Simulation summary

formula; space group; theory; remark; highest optical phonon frequency at Γ [cm⁻¹]; expt.
α-cristobalite-like CO2; P4_12_12; PBEsol; without LO-TO splitting; 1242; CO2 (alpha-CO2 (cubic), Pa-3): highest zone-centre phonon = 2344 cm⁻¹ (film, 65 K, infrared transmission spectroscopy)
Sc2N3; P-3m1; LDA; "doubtful: it relaxed to a cell whose proportions differ from the given one's by over 8%; without LO-TO splitting"; 499; -
IrZrTe4; P2/m; rVV10; without LO-TO splitting; 202; -
Rb3RhH6; Fm-3m; PET-OMat-S (machine-learned potential); without LO-TO splitting; 1854; -